Calculated properties

| compound | symmetry | system | observed | method | remark | calculated band gap [eV] |
|---|---|---|---|---|---|---|
| YGaSi2 | P4/mmm, tetragonal | at the lattice parameters of YGaAl2 | - | DFT (PBEsol) | - | 0.00 |
| IrGa2 | Fm-3m | - | - | optB88-vdW | - | 0.00 |
| Zr4RuCu | Cmmm, orthorhombic | +1% biaxial strain in (100), no Poisson relaxation | - | r2SCAN meta-GGA | - | 0.00 |
| GaAlN2 | Pmn2_1, orthorhombic | under biaxial strain of -1.5% in the (001) plane | - | DFT (PBEsol) | - | 2.93 |
| beryllium selenide | P4_2/mnm, tetragonal | - | BeSe (adamantine, F-43m): band gap = 4.3 eV (300 K) | DFT (PBEsol) | - | 2.73 |
| In2GaN3 | P-3m1 | at 15 GPa | - | TASK | - | 1.91 |
| NaGeH3 | P21/m | - | - | PBEsol+D3(BJ) | - | 2.35 |
| CaCuAgSi2 | I-4m2, tetragonal | - | - | AM05 | - | 0.00 |
| Rh2CdZn3 | Cmmm | - | - | optB88-vdW | - | 0.00 |
| C5N4 | R3c, rhombohedral | - | - | r2SCAN+D4 | - | 6.28 |
| barium orthostannate | Pbam, orthorhombic | - | - | DD-PBE0 | - | 4.29 |
| lithium hexafluorotitanate | P-31m, trigonal | at the lattice parameters of Li2HfF6 | - | DFT (PBEsol) | - | 4.68 |
| Ga5P4Sb | R3m, rhombohedral | at 6 gigapascals | - | GW (G₀W₀@r2SCAN) | doubtful | 0.63 |
| Ba4Ca2HfO8 | I4/mmm | - | - | HSE06 hybrid DFT | - | 4.04 |
| MgZnSe2 | I-42d, tetragonal | - | - | SCAN+rVV10 | - | 2.55 |
| AgBiSBr2 | Cmcm, orthorhombic | - | - | r2SCANh | - | 1.30 |
| Sc3AgZn3Si2 | P-62m, hexagonal | - | - | r2SCAN+SOC | - | 0.00 |
| CsAuSe3 | C2/c, monoclinic | strained +1.2% in shear between [001] and [010] | - | r2SCAN meta-GGA | - | 1.42 |
| Nb2Cr3Mo | R-3m, rhombohedral | under biaxial strain of -1% in the (0001) plane | - | HSE06 hybrid DFT | - | 0.00 |
| vacancy-ordered double perovskite Cs2TeBr6 | Fm-3m | - | optical gap = 2.2 eV (optical) | WC | - | 2.03 |
| LaRh2Zn3 | P6/mmm | +1% uniaxial strain along [1-100] | - | HSE06 hybrid DFT | - | 0.00 |
| RuTiAl | I4mm, tetragonal | strained +2.25% in shear between [110] and [001] | - | HSE06 hybrid DFT | - | 0.00 |
| AlBN2 | R3m, rhombohedral | at 15 gigapascals | - | vdW-DF-C09 | - | 2.86 |
| Y3AgO6 | P2/m | - | - | DD-PBE0+SOC | - | 2.69 |
| NiCu2 | I4/mmm | -1.6% uniaxial strain along [110] | - | optPBE-vdW | - | 0.00 |
| Bi2S2Te | C2/m, monoclinic | - | - | DFT-LDA | - | 1.03 |
| Sr2Au2ZnSi5 | Amm2 | - | - | WC | - | 0.00 |
| GaAl2N3 | Imm2 | -1% biaxial strain in the (001) plane | GaAl2N3 (alloy, P63mc): band gap = 4.87 eV (film, optical transmittance and reflectance) | DD-r2SCANH | - | 5.22 |
| nickel perrhenate | P-3m1, trigonal | under biaxial strain of +3% in the (0001) plane | - | rVV10 | - | 1.67 |
| Ti2SiGe3 | Amm2, orthorhombic | at the lattice parameters of Mo2SiGe3 | - | HISS+SOC | - | 0.00 |
| HfSn2S6 | P-31m | on the lattice of HfTi2S6 | - | HSE06+D3(BJ) | - | 1.44 |
| silica | R32, rhombohedral | at 20 gigapascals | SiO2 (phase not stated) at ambient pressure: band gap = 9.0 eV (indirect) | r2SCAN meta-GGA | - | 5.55 |